Benchmark for CaPd2Si2 (I4/mmm)

Lattice constant c. Calculations give 9.886 Å with r2SCAN, 9.909 Å with PBE and 9.846 Å with PBEsol. In the lab it is 9.77 Å.

Lattice constant a. Calculations give 4.195 Å with r2SCAN, 4.224 Å with PBE and 4.161 Å with PBEsol. Experiment gives 4.22 Å.